crystal  space group  case  method  theoretical Eg [eV]  lab value
zirconium tetraiodide (ZrI₄)  No. 15  (001) plane strained biaxially by -0.75%  PBE0@PBE  3.40  -
Al2PAs  R3m  -  PBE0@PBE  2.69  -
ordered In₀.₅Al₀.₅N  No. 187  -  HSE06@PBE  1.74  In0.5Al0.5N (alloy, wurtzite, P63mc): optical gap 2.56 eV (film, sputtered on sapphire, degenerate n-type 10^20-10^21 cm-3, Burstein-Moss shifted)
ordered RuGe₀.₅Si₀.₅  No. 123  biaxially strained by +2% in the (110) plane, cell otherwise fixed  PBEsol  0.00  unstrained RuGe0.5Si0.5 (alloy, P213): band gap 0.2 eV (electrical transport)
β-tin selenide  -  (010) plane strained biaxially by +1%  mBJ  0.72  unstrained SnSe (orthorhombic GeS type, Pnma): band gap 0.9 eV
Sr2TiZrO6  P4/mmm  on the lattice of Sr2TiRuO6  r2SCAN  2.98  -
ordered Ba₀.₂₅Ca₀.₇₅O  No. 12  (010) plane strained biaxially by -0.75%  HSE06@PBE  4.71  -
CdBaAsF  No. 129  -  rev-vdW-DF2  1.02  -
ordered Sn₀.₂₅Ge₀.₃₇₅Si₀.₃₇₅  No. 156  at 8 GPa  B3PW91  0.00  -
Zn₂SiGeP₄  No. 7  (010) plane strained biaxially by +1.2%  HSE06@PBE  1.75  -
La3Ag  P63/mmc  at 3 GPa  AM05  0.00  -
body-centered tetragonal lithium boron nitride  -  -  HSE06@PBE  4.50  -